Calculated properties

MnFe2MgN (P4/mmm), +1% biaxial strain in the (001) plane by WC => total magnetic moment per atom 0.82 Bohr magnetons per atom
Au3Ni4In2 (C2/m), -2% biaxial strain in the (001) plane by PET-OMAD-S (machine-learned potential) => V/N 14.2 Å³/atom
rhombohedral Zr4C3 (R-3m) by r2SCAN meta-GGA => average DOS within approximately ±0.2 eV of the Fermi level 0.344 states/eV per atom, G_Hill 96.46 GPa, polycrystalline Young's modulus (Hill) 241.7 GPa, C11 376.9 GPa, C12 86.46 GPa, C13 63.97 GPa
orthorhombic ZnSrGeSe4 (Ama2) by DFT (PBEsol) => E_form -0.90 eV/atom
monoclinic AlGa2As3 (Cm) by PET-OMat-S+D3(BJ) (machine-learned potential) => frequency of the lowest Γ-point optical mode (negative values denote imaginary frequencies) 55.99 cm⁻¹
tetragonal CoHf2 (I4/mcm) by HSE06 hybrid DFT => bulk elastic modulus 140 GPa
tetragonal Co4SrBaP8 (P4/mmm), +1% isotropic strain within the (001) plane by r2SCAN meta-GGA => V/N 17.0 Å³/atom
rhombohedral GaIn3Te2Se2 (R3m) by PET-OMat-S+D3(BJ) (machine-learned potential) => C44 9.63 GPa, VRH Poisson's ratio 0.280
HfTa3SiC2 (Cmcm) by r2SCAN meta-GGA => E_form -0.71 eV/atom
trigonal Ca2I3Br (P-3m1) by HSE06 hybrid DFT => crystal density 4.173 g cm⁻³, mean nearest-neighbour distance 3.367 Å, a-axis length 5.480 Å, c lattice constant 8.275 Å, mean distance between the calcium site and the 11 closest atoms 3.638 Å
Cs2InBiI6 (Fm-3m), -3% biaxial strain in the (111) plane by HSE06 hybrid DFT => calculated minimum direct band gap 1.026 eV, E_strained − E_unstrained 3.021 meV/atom, ⟨σ∥⟩ (tension positive) -0.300 GPa
YReNi4 (F-43m) by PBEsol+DMFT => max. long-lived d moment (PM state) 0.170 Bohr magnetons, largest unscreened (instantaneous) d-shell local moment 1.056 Bohr magnetons, quasiparticle mass enhancement 1.398
hexagonal Pt2NiCo (P-6m2), in the CoNiCu2 lattice by DFT (PBEsol) => mean nearest-neighbour distance 2.463 Å, mean distance between the platinum site and the 12 closest atoms 2.485 Å
hexagonal GaZnY (P-6m2) by r2SCAN meta-GGA => E_form -0.65 eV/atom
triclinic GaAgMg2Te3Se (P1) by HSE06 hybrid DFT => V/N 30.5 Å³/atom
InAl5NAs5 (Pmm2) by r2SCAN meta-GGA => crystal density 4.168 g cm⁻³, mean nearest-neighbour distance 2.358 Å, a-axis length 3.887 Å, b 3.976 Å, c lattice constant 16.46 Å, mean distance between the nitrogen site and the 4 closest atoms 2.177 Å
monoclinic In2Ni3Te2 (C2/m), +1.5% isotropic strain within the (100) plane by TM => average DOS within approximately ±0.2 eV of the Fermi level 0.512 states/eV per atom
monoclinic Au2SiTe3 (Cm) by optB88-vdW => average DOS within approximately ±0.4 eV of the Fermi level 0.403 states/eV per atom
GeF4 (C2/c), +2% biaxial strain in the (010) plane by HSE06+BSE => binding energy of the first direct exciton 3.875 eV, photon energy of the first optically allowed exciton resonance 5.219 eV, refractive index at 589 nm including excitonic effects 1.431
wurtzite MgTe (P63mc) by DFT (PBEsol) (remark: without LO-TO splitting) => highest phonon wavenumber at q = 0 (without LO–TO splitting) 261 cm⁻¹
tetragonal InTlTe2 (I4/mcm), biaxially strained by -3% in the (100) plane, cell otherwise fixed by r2SCAN meta-GGA => mean nearest-neighbour distance 2.993 Å, smallest first-neighbour distance of tellurium 2.814 Å, longest Te bond length in the first coordination shell 2.814 Å
Cs2KZrOF5 (I4mm) by r2SCAN meta-GGA => me* 4.24 m0
cubic AsTe (Fm-3m) by r2SCAN meta-GGA => V/N 25.7 Å³/atom
stannite Cu2ZnGeSe4 (I-42m) by PET-OMAD-S (machine-learned potential) => V/N 21.4 Å³/atom; vs lab value: volume = 21.73 Å³/atom (diffraction)
orthorhombic PbCu2Se2Te (Imm2), in the Cu2GeSe2Te lattice by r2SCAN meta-GGA => average DOS within approximately ±0.2 eV of the Fermi level 0.409 states/eV per atom
Zr4Fe7Ge6 (Im-3m) by r2SCAN meta-GGA => total magnetic moment per atom 0.99 Bohr magnetons per atom
LiAgCu4Ga2S8 (Amm2) by DFT (PBEsol) => average DOS within approximately ±0.4 eV of the Fermi level 0.623 states/eV per atom
rhombohedral Co2La2Ge (R-3m) by MS1 => average DOS within approximately ±0.2 eV of the Fermi level 1.102 states/eV per atom
cubic Ga4Mn3TiCo8 (Pm-3m) by SevenNet-0 (machine-learned potential) => frequency of the lowest Γ-point optical mode (negative values denote imaginary frequencies) 71.77 cm⁻¹
rhombohedral VCr3MgTe8 (R3m) by HSE12 => calculated band gap Eg 0.00 eV
Co4PtFe (Pmm2) by SevenNet-0 (machine-learned potential) => G_Hill 73.37 GPa, polycrystalline Young's modulus (Hill) 200.9 GPa, VRH Poisson's ratio 0.369, longitudinal sound speed in the polycrystalline material 5.572 km/s, transverse wave speed cT in a polycrystalline solid 2.539 km/s, Debye characteristic temperature from elastic data 373.9 K
hexagonal MnS2 (P6_3mc), AFM ↑↑↓↓ by rev-vdW-DF2 => mean nearest-neighbour distance 2.322 Å